1. BiInS3, Ge substituting for In in a sheet, 1 in 7: PBEsol (remark: doubtful) ionisation energy 5.55 eV
2. Ta2Si(101) slab (space group I4/mcm), t_film = 7.9 Å: PBE surface energy γ 2.57 J m-2
3. Al9Nb3Ti4 (space group P4/mmm), Mg-for-Ti substitution (site 3 of 3), 1 out of 8: r2SCAN mean density of states in a window of roughly ±0.4 eV centred on EF 0.538 states/eV per atom
4. theta-Al2O3 (space group C2/m), (110) surface, 11.3 Å film: rigid-ion Morse (force field) surface energy γ 2.98 J m-2; vs measured: Al2O3 (phase not stated): mean surface energy = 0.905 J/m² (polycrystal)
5. Rh2LiAs(110) slab (space group Fm-3m), t_film = 8.3 Å: SevenNet-0 (machine-learned potential) surface energy γ 1.11 J m-2
6. B4 MgSe: PBE+D3(BJ) (remark: doubtful: it includes the strain energy of another functional's geometry) E_form -1.23 eV atom⁻¹; vs measured: MgSe (Fm-3m): formation enthalpy = -293 kJ/mol (powder, tabulated experimental enthalpy)
7. rock-salt SrS (space group Fm-3m): PBEsol lattice constant a 5.970 Å, calculated density 3.736 g/cm^3, mean nearest-neighbour distance 2.985 Å, mean bond length at the S site for 6-fold coordination 2.985 Å; vs measured: a = 6.02 Å (298 K), density = 3.7 g/cm³ (NaCl type)
8. PbSb2O6-type CaSb2O6(11-20) slab, t_film = 8.0 Å: PBE E_vac − E_CBM 5.42 eV